First-principles data

W5Ge3 (I4/mcm), +1.5% shear strain between [100] and [001] by r2SCAN meta-GGA -> density of electronic states g(E) within roughly 0.4 eV on either side of the Fermi level 0.580 states/eV per atom, strain energy E_s 0.840 meV/atom, shear stress 1.197 GPa
ordered SnTaS0.5Se3.5 (No. 156), +1.6% biaxial strain in the (0001) plane by r2SCAN+D3(BJ) -> density of electronic states g(E) within roughly 0.4 eV on either side of the Fermi level 0.353 states/eV per atom, strain energy E_s 5.831 meV/atom, ⟨σ_∥⟩ (tension positive) 2.403 GPa
HfPdAgAl (No. 131) by optB86b-vdW -> density of electronic states g(E) within roughly 0.4 eV on either side of the Fermi level 0.407 states/eV per atom
Ir8Ni3 (No. 12), -0.75% uniaxial strain along [001] by DFT (PBEsol) -> density of electronic states g(E) within roughly 0.4 eV on either side of the Fermi level 1.178 states/eV per atom, strain energy E_s 0.839 meV/atom, uniaxial stress (+ tensile, − compressive) -2.607 GPa
AgAu5In4Sb4 (No. 2), at 1.5 GPa by DFT-LDA -> density of electronic states g(E) within roughly 0.4 eV on either side of the Fermi level 0.373 states/eV per atom
ordered Sc4Sn0.5Ge1.5N (No. 38) by HSE06 hybrid DFT -> density of electronic states g(E) within roughly 0.4 eV on either side of the Fermi level 0.573 states/eV per atom
FeMn3Pd3 (No. 1) by r2SCAN meta-GGA -> density of electronic states g(E) within roughly 0.4 eV on either side of the Fermi level 0.706 states/eV per atom, largest local spin magnetic moment μ_spin 3.950 μB
TaAlSi (No. 11), +0.75% biaxial strain in the (010) plane by DFT (PBEsol) -> density of electronic states g(E) within roughly 0.4 eV on either side of the Fermi level 0.377 states/eV per atom, strain energy E_s 0.935 meV/atom, ⟨σ_∥⟩ (tension positive) 1.507 GPa
Ir6LiAl5 (No. 65), +0.5% uniaxial strain along [001] by r2SCAN meta-GGA -> density of electronic states g(E) within roughly 0.4 eV on either side of the Fermi level 0.184 states/eV per atom, uniaxial stress (+ tensile, − compressive) 1.693 GPa
η-Mn3N2 (No. 139), spins alternating (110) planes by DFT (PBEsol) -> density of electronic states g(E) within roughly 0.4 eV on either side of the Fermi level 0.652 states/eV per atom, largest local spin magnetic moment μ_spin 2.743 μB, energy difference ΔE with respect to the ferromagnetically initialised state -54.76 meV per Mn atom [measured: Mn3N2 (I4/mmm): ordered moment 3.4 μB (for Mn, 11 K, neutron powder diffraction)]
TaAg3Al2 (P63/mmc) by r2SCAN+rVV10+SOC -> density of electronic states g(E) within roughly 0.4 eV on either side of the Fermi level 0.430 states/eV per atom
ordered Co2Si0.5Ge0.5 (No. 26), on the lattice of Ru4SiGe by HSEsol -> density of electronic states g(E) within roughly 0.4 eV on either side of the Fermi level 0.193 states/eV per atom, spin polarization around the Fermi energy 28.42 %, largest local spin magnetic moment μ_spin 1.896 μB
MoMnAs (No. 129) by DFT (PBEsol) -> density of electronic states g(E) within roughly 0.4 eV on either side of the Fermi level 0.732 states/eV per atom, largest local spin magnetic moment μ_spin 2.870 μB
VWO4 (Pmn21) by HSE06 hybrid DFT -> density of electronic states g(E) within roughly 0.4 eV on either side of the Fermi level 0.091 states/eV per atom, spin polarization around the Fermi energy 5.69 %, largest local spin magnetic moment μ_spin 1.615 μB
CuAg3Au3In5 (No. 156) by r2SCAN meta-GGA -> density of electronic states g(E) within roughly 0.4 eV on either side of the Fermi level 0.362 states/eV per atom
Mg2Si (No. 62), +1.6% uniaxial strain along [001], other dimensions held by HSE06 hybrid DFT -> density of electronic states g(E) within roughly 0.4 eV on either side of the Fermi level 0.137 states/eV per atom